formula & symmetry & case & theory & remark & result & experiment \\
\hline
full-Heusler AlRu₂Ti & - & - & GGA-PBEsol & - & mass per unit volume 8.415 g/cm^3; ⟨d_NN⟩ 2.609 Å; a 6.024 Å; average Ru-site bond length (8 nearest neighbors) 2.609 Å & - \\
B1 LiCl & - & - & r²SCAN & - & Poisson's ratio (Voigt–Reuss–Hill average) 0.229; longitudinal sound speed in the polycrystalline material 5.669 km/s; polycrystalline transverse sound velocity 3.359 km/s; Θ_D (elastic) 435.1 K & Poisson's ratio 0.245 (298 K), longitudinal speed of sound 5.256 km/s (rock salt, 295 K, Hill average of measured single-crystal constants, ultrasonic pulse), transverse speed of sound 3.052 km/s (rock salt, 295 K, Hill average of single-crystal constants, ultrasonic pulse), Debye temperature 420 K (from measurements near half the Debye temperature) \\
Cd₅S₃Se₂ & R3m, No. 160 & +2% biaxial strain parallel to (0001) & BLYP & - & calculated electronic band gap 0.8 eV & - \\
BiK₂SbO₆ & R3, No. 146 & -4.5% biaxial strain parallel to (101̄0) & GGA-PBEsol & - & elastic strain energy 21.87 meV atom⁻¹; mean biaxial stress (tension positive) -4.783 GPa & - \\
PbTiO3 & I4/mcm & at 16 GPa & GGA-PBE & - & ΔV/V_0 -7.539 % & - \\
Hg₃S₂Se & P3m1, No. 156 & - & LDA & - & mass per unit volume 7.999 g/cm^3; ⟨d_NN⟩ 2.537 Å; a 4.174 Å; length of lattice vector c 10.25 Å; average Hg-site bond length (4 nearest neighbors) 2.559 Å & - \\
Cd4SeTe3 & Pmm2 & -4.5% biaxial strain in the (100) plane & r²SCAN & doubtful & elastic strain energy 29.53 meV atom⁻¹ & - \\
BiSbTe₂ & P3m1, No. 156 & (0001)-plane biaxial strain: +2.4%, cell clamped out of plane & PBE+D3(BJ) & - & ⟨d_NN⟩ 3.092 Å; smallest first-neighbour distance of tellurium 3.045 Å; longest Te–neighbour distance in the first coordination sphere 3.480 Å & - \\
MgOsYLu & F4̄3m, No. 216 & uniaxially strained by +1.6% along [110], zero transverse strain & revPBE & - & mean density of states in a window of roughly ±0.2 eV centred on E_F 0.607 states/eV per atom; ⟨v_F⟩ 4.486 10⁵ m/s & - \\
Al₅Nb & P6₃22, No. 182 & - & GGA-PBE & - & lowest zone-center optical phonon frequency (negative if imaginary) 119.2 cm^-1 & - \\
SnCe₂SiO₈ & I4̄m2, No. 119 & -2% biaxial strain parallel to (110) & SevenNet-0 (machine-learned potential) & - & lowest zone-center optical phonon frequency (negative if imaginary) 75.51 cm^-1 & - \\
Al₅GaSb₃As₃ & P3m1, No. 156 & - & PET-OMat-S (machine-learned potential) & - & atomic volume 27 Å³/atom & - \\
InAsAl₂N₄ & P4̄2m, No. 111 & - & SevenNet-0 (machine-learned potential) & - & atomic volume 13 Å³/atom & - \\
Ag₃LiO₂ & Pn3̄m, No. 224 & - & r²SCAN & - & mean density of states in a window of roughly ±0.4 eV centred on E_F 0.476 states/eV per atom & - \\
M'-TaYO₄ & P2/c, No. 13 & +1.6% biaxial strain parallel to (001) & HSE06@PBE & - & calculated lowest direct band-gap energy E_dir 6.281 eV & unstrained TaYO4 (C2/c): optical gap 5.0 eV (single crystal, absorption edge from Tauc plots of polarized transmittance) \\
K2NiF4-type MnSr₂O₄ & - & - & GGA-PBEsol & doubtful & mean density of states in a window of roughly ±0.2 eV centred on E_F 0.087 states/eV per atom; spin polarization near E_F 98.48 % & - \\
Al₂NiRh & P4/mmm, No. 123 & uniaxial strain ε = +1.2% along [001] & MACE-MPA-0 (machine-learned potential) & - & elastic strain energy 0.922 meV atom⁻¹; σ_uniaxial (tensile > 0) 1.884 GPa & - \\
ε-Sn₂Au & - & +1.5% biaxial strain parallel to (001) & LDA & - & mean density of states in a window of roughly ±0.4 eV centred on E_F 0.400 states/eV per atom & - \\
PtCoGeSi & Pmc21 & -4.5% uniaxial strain along [100] & AM05 & - & mean density of states in a window of roughly ±0.2 eV centred on E_F 0.312 states/eV per atom & - \\
PdCo₂Mn & P4mm, No. 99 & - & GGA-PBE & - & a 2.746 Å; length of lattice vector c 6.822 Å; mass per unit volume 9.012 g/cm^3; ⟨d_NN⟩ 2.507 Å & - \\
BiSbO₄ & Cmmm, No. 65 & - & vdW-DF-cx & without LO-TO splitting & highest-frequency Γ mode without LO–TO splitting 650 cm^-1 & BiSbO4 (C2/c): highest zone-centre phonon 783 cm⁻¹ (powder, Raman) \\
V2Nb3CN4 & Immm & - & PET-OMAD-S (machine-learned potential) & - & lowest zone-center optical phonon frequency (negative if imaginary) 96.78 cm^-1 & - \\
Sn₂Co₂CuAg₃ & Amm2, No. 38 & uniaxial strain ε = -3% along [100] & GGA-PBEsol & - & mean density of states in a window of roughly ±0.2 eV centred on E_F 0.740 states/eV per atom; spin polarization near E_F -42.10 %; largest on-site spin moment 0.947 Bohr magnetons; elastic strain energy 4.017 meV atom⁻¹; σ_uniaxial (tensile > 0) -2.419 GPa & - \\
TiZrSrBaO₆ & Pmmm, No. 47 & - & GGA-PBEsol & - & hole effective mass m_h* harmonically averaged over directions 1.230 m₀ & - \\